First-principles data

According to GGA-PBE, AlB2N2P (space group P3m1, trigonal) has a volume per atom of 9.6 Å³/atom.
At the GGA-PBE level, TlAg3Se2 (space group C2/m) (-2.4% biaxial strain in the (001) plane) shows a volume per atom of 24.4 Å³/atom.
At the SevenNet-0 (machine-learned potential) level, BaSrHf2O6 (space group Amm2) (-1% biaxial strain in the (001) plane) shows a volume per atom of 14.3 Å³/atom.
According to GGA-PBEsol, γ′-AlCu3 (-3% (001) biaxial strain) has a volume per atom of 11.6 Å³/atom.
According to GGA-PBEsol, Ga2Al2SbAs3 (space group Fmm2) has a volume per atom of 24.2 Å³/atom.
At the SevenNet-l3i5 (machine-learned potential) level, SnHfPb2O6 (space group P4/mmm, tetragonal) (at 4 GPa) shows a volume per atom of 13.8 Å³/atom.
At the MACE-MPA-0 (machine-learned potential) level, CoPdCu (space group P-3m1) shows a volume per atom of 13.1 Å³/atom.
According to PBEsol+D3(BJ), Al (+1% (001) biaxial strain) has a volume per atom of 15.8 Å³/atom. Experiment gives unstrained Al (Fm-3m) a volume of 16.41 Å³/atom (diffraction).
At the PET-OMat-S (machine-learned potential) level, Pb6SSe5 (space group C2/m, monoclinic) shows a volume per atom of 29.5 Å³/atom.
At the rev-vdW-DF2 level, NiBrI (space group R3m) (-2% biaxial strain in the (0001) plane) shows a volume per atom of 24.8 Å³/atom.
According to PBE+U, LiCoAsO4 (space group Pnma) has a volume per atom of 11.3 Å³/atom.
At the GGA-PBEsol level, high-temperature BaGeO3 shows a volume per atom of 16.7 Å³/atom.
According to PET-OMat-S (machine-learned potential), Ti3Pd4NiSi8 (space group Pm) has a volume per atom of 14.6 Å³/atom.
According to GFN1-xTB (tight binding), WS2 (space group P6_3/mmc, hexagonal) (+3.6% (0001) biaxial strain) has a volume per atom of 18.1 Å³/atom. Experimentally, unstrained WS2 (P63/mmc) has a volume of 17.68 Å³/atom (diffraction).
At the DFT-LDA level, Sn3PO4F3 (space group R3) (+1% biaxial strain in the (0001) plane) shows a volume per atom of 16.2 Å³/atom. In experiments on unstrained Sn3PO4F3 (R3), the volume is 17.34 Å³/atom (diffraction).
According to PET-OMat-S (machine-learned potential), Pt7Si4 (space group Imm2, orthorhombic) has a volume per atom of 15.0 Å³/atom.